{"formula": "NbZrCN", "sg": "P2₁/m, no. 11", "xc": "PBEsol", "calculated Eg [eV]": 0.0}
{"formula": "TiGeAs", "sg": "P4/nmm, no. 129", "xc": "PBEsol", "electronic density of states near the Fermi level (within about 0.2 eV) [states/eV per atom]": 0.383, "isotropic shear modulus μ (Hill approximation) [GPa]": 91.88, "Hill Young's modulus EH [GPa]": 221.6, "elastic constant C11 [GPa]": 247.2, "elastic constant C12 [GPa]": 79.31, "elastic constant C13 [GPa]": 54.26}
{"formula": "ordered PbSnSe₀.₅STe₀.₅", "sg": "Pmmm, no. 47", "xc": "optB86b-vdW", "formation energy [eV/atom]": -0.5}
{"formula": "TiV2C2", "sg": "R-3m", "xc": "PBEsol", "remark": "without LO-TO splitting", "highest-frequency Γ mode without LO–TO splitting [1/cm]": 678}
{"formula": "ordered Ba₀.₇₅Ca₀.₂₅S", "sg": "Cmmm, no. 65", "xc": "DD-RSH-CAM+SOC", "calculated Eg (direct) [eV]": 3.764}
{"formula": "MgY2Zn", "sg": "P4/mmm", "xc": "MACE-MPA-0 (machine-learned potential)", "bulk elastic modulus [GPa]": 46}
{"formula": "NbTaGe", "sg": "Fmmm, no. 69", "xc": "PBEsol+DMFT", "calculated Eg [eV]": 0.0}
{"formula": "CuLaSi", "sg": "P6₃/mmc, no. 194", "case": "uniaxial [11-20] strain of -4.5%", "xc": "PBEsol", "remark": "without LO-TO splitting", "highest-frequency Γ mode without LO–TO splitting [1/cm]": 316}
{"formula": "corundum-type vanadium trioxide", "sg": "R-3c, no. 167", "case": "uniaxial [0001] strain of +1.6%", "xc": "r2SCAN", "total magnetic moment per atom [μB/atom]": 0.8}
{"formula": "CsIrS2", "sg": "R3m", "xc": "r2SCAN", "a-axis length [Å]": 3.755, "lattice constant c [Å]": 22.25, "density [g/cm³]": 7.139, "mean distance to the closest neighbouring atom [Å]": 2.656}
{"formula": "NbS", "sg": "Cmcm", "xc": "PBEsol+DMFT", "largest long-lived d-shell local moment in the paramagnetic state [Bohr magnetons]": 0.073, "largest unscreened (instantaneous) d-shell local moment [Bohr magnetons]": 1.687, "quasi-particle mass in units of the bare band mass": 1.116}
{"formula": "RuCoW", "sg": "Imm2, no. 44", "xc": "r2SCAN", "remark": "without LO-TO splitting", "highest-frequency Γ mode without LO–TO splitting [1/cm]": 231}
{"formula": "silver aluminum oxide", "sg": "P6₃/mmc, no. 194", "xc": "r2SCAN", "average lattice thermal conductivity at 300 K [W/(m·K)]": 43.74, "phonon thermal conductivity perpendicular to the c-axis at 300 K [W/(m·K)]": 46.91, "κL,c(300 K) [W/(m·K)]": 37.39, "orientation-averaged phonon thermal conductivity at 300 K for isotopically pure material [W/(m·K)]": 44.30}
{"formula": "Os₃V₂", "sg": "I4/mmm, no. 139", "xc": "AM05", "volume per atom [Å³/atom]": 14}
{"formula": "CoRuZrSc", "sg": "P4mm, no. 99", "case": "biaxial ε∥ = +1.2%, (100) plane", "xc": "r2SCAN", "volume per atom [Å³/atom]": 16}
{"formula": "Ag4S3O3", "sg": "P1", "case": "-1% biaxial strain in the (100) plane", "xc": "PBEsol", "remark": "without LO-TO splitting", "highest-frequency Γ mode without LO–TO splitting [1/cm]": 524}
{"formula": "Ga₂BAs₃", "sg": "I-4m2, no. 119", "case": "biaxial ε∥ = -1.5%, (001) plane", "xc": "HSE06", "calculated Eg [eV]": 1.4}
{"formula": "InZnTlCl₆", "sg": "P312, no. 149", "xc": "DD-r2SCANH", "calculated Eg [eV]": 6.1}
{"formula": "Rb2InBiI6", "sg": "R3", "case": "at 1 GPa", "xc": "PBEsol", "remark": "without LO-TO splitting", "highest-frequency Γ mode without LO–TO splitting [1/cm]": 117}
{"formula": "Cd₄Hg₂TeSSe₄", "sg": "Cm, no. 8", "xc": "PBEsol", "isotropic shear modulus μ (Hill approximation) [GPa]": 14.90, "Hill Young's modulus EH [GPa]": 40.69, "highest Γ-point phonon frequency of the simulation cell [1/cm]": 261.2, "energy of mixing ΔE_mix (reference states: HgCd₂SSe₂ and HgCd₂TeSe₂, both in space group P3m1) [meV atom⁻¹]": 0.875, "ν_VRH": 0.365, "isotropic aggregate VP [km/s]": 3.315}
{"formula": "ordered Ga₀.₇₅Al₀.₂₅P", "sg": "P-4m2, no. 115", "case": "biaxial ε∥ = +1.5%, (001) plane", "xc": "DD-r2SCANH", "calculated Eg (direct) [eV]": 2.167}
{"formula": "zinc-blende mercuric selenide", "xc": "PBEsol", "remark": "without LO-TO splitting", "highest-frequency Γ mode without LO–TO splitting [1/cm]": 124, "experiment": "highest zone-centre phonon = 133 cm⁻¹ (90 K, Raman scattering)"}
{"formula": "HfCo₂Si₂", "sg": "I4/mmm, no. 139", "case": "+2% (110) biaxial strain, out-of-plane dimension fixed", "xc": "HSE06", "wavenumber of the lowest-lying optical phonon at the Brillouin zone centre (negative if imaginary) [1/cm]": 122.4}
{"formula": "TiAl3-type InPd₃", "sg": "I4/mmm, no. 139", "case": "biaxial ε∥ = +1%, (110) plane", "xc": "r2SCAN", "remark": "without LO-TO splitting", "highest-frequency Γ mode without LO–TO splitting [1/cm]": 194}